Calculated properties

Crystal  Symmetry  Case  Theory  Remark  Result  lab value
Zr₃VC₄  Pm3̄m, cubic  -  PBEsol  -  density ρ 6.538 g/cm³; mean nearest-neighbour distance 2.279 angstrom; length of lattice vector a 4.557 angstrom; mean V-site bond distance (CN = 6) 2.279 angstrom  -
SiC  P6₃/mmc, hexagonal  -  PBE+D3  -  ΔH_f 0.49 eV atom⁻¹  SiC (phase not stated): formation enthalpy -65.3 kJ/mol (298 K)
cubic HfO₂  -  -  RPBE  -  hole conductivity effective mass (directional harmonic mean) 0.718 m0  -
HfMoSi₂  Pmm2, orthorhombic  -  r2SCAN  -  ΔH_f -0.31 eV atom⁻¹  -
NbHg₆  Fm3̄m, cubic  -  PBEsol  -  volume 22.5 A^3/atom  -
ordered ReS₁.₅Se₀.₅  P3m1, trigonal  -  LDA  -  density of states within about 0.2 eV of the Fermi energy 0.768 states/eV per atom  -
ScZrC2  R-3m  -  PBEsol  -  ΔH_f -0.60 eV atom⁻¹  -
TaVN₂  Pmm2, orthorhombic  -3% uniaxial strain along [100]  PET-OMAD-S (machine-learned potential)  without LO-TO splitting  highest Γ-point phonon frequency 638 cm-1  -
Ca₄SbBiO  I4mm, tetragonal  -  PBE  -  stiffness matrix element C13 23.57 GPa; stiffness matrix element C33 59.78 GPa; stiffness matrix element C44 25.91 GPa  -
MgZn₂Te₃  Imm2, orthorhombic  +1% biaxial strain in the (001) plane  r2SCAN  -  length of lattice vector a 4.437 angstrom; cell length b 13.36 angstrom; cell length c 6.179 angstrom; density ρ 4.878 g/cm³; mean nearest-neighbour distance 2.677 angstrom; shortest Mg–neighbor distance in the first coordination shell 2.777 angstrom  -
Hg₂PBr  R3̄m, rhombohedral  -  PBEsol+D3(BJ)  -  calculated energy gap 0.00 eV  -
ordered GeS₀.₁₂₅Se₀.₈₇₅  Pm, monoclinic  +3% biaxial strain in the (001) plane, other dimensions held  HSE06@PBE  -  calculated energy gap 1.45 eV  -
Ni  I4/mmm, tetragonal  at 8 GPa  MACE-MPA-0 (machine-learned potential)  -  volume 10.6 A^3/atom  Ni (Fm-3m) at ambient pressure: volume 10.94 Å³/atom (293 K, diffraction)
Ni₂AlFe  P4/mmm, tetragonal  on the lattice of Ni2MnFe  r2SCAN  -  net magnetic moment μ 0.95 μB per atom  -
Nb  -  -  revTPSS  -  volume 17.7 A^3/atom  volume 18.56 Å³/atom (diffraction)
BaCaF4  R-3m  -  PBE  -  length of lattice vector a 4.211 angstrom; cell length c 40.67 angstrom; density ρ 4.043 g/cm³; mean nearest-neighbour distance 2.451 angstrom; shortest F–neighbor distance in the first coordination shell 2.282 angstrom; longest F bond length in the first coordination shell 3.187 angstrom  -
Mg₂AgCd  Fm3̄m, cubic  -  WC  -  lowest optical-branch frequency at the BZ center (negative for an imaginary mode) 89.37 cm-1  -
RuNiAl₃  I4mm, tetragonal  -  SCAN  doubtful: it includes the strain energy of another functional's geometry  ΔH_f -0.74 eV atom⁻¹  -
LaYGeI₂  R3m, rhombohedral  +2% biaxial strain in the (0001) plane  LDA  -  volume 33.7 A^3/atom  -
ScGaAl2N4  Cm  -  AM05  doubtful: it includes the strain energy of another functional's geometry  ΔH_f -1.31 eV atom⁻¹  -
LiGaO₂  P3m1, trigonal  -  r2SCAN  -  volume 11.0 A^3/atom  LiGaO2 (Pna21): volume 10.75 Å³/atom (diffraction)
ordered Ge₁.₅Si₁.₅N₄  C2, monoclinic  -  PBEsol  -  calculated energy gap 2.70 eV  -
MoSTe  Cm  +4.5% uniaxial strain along [001]  PBE0@PBE  -  calculated energy gap 1.48 eV  -
ordered Cd₀.₈₇₅Zn₀.₁₂₅Se  P3m1, trigonal  -  PBE  -  electron band mass 0.06 m0  -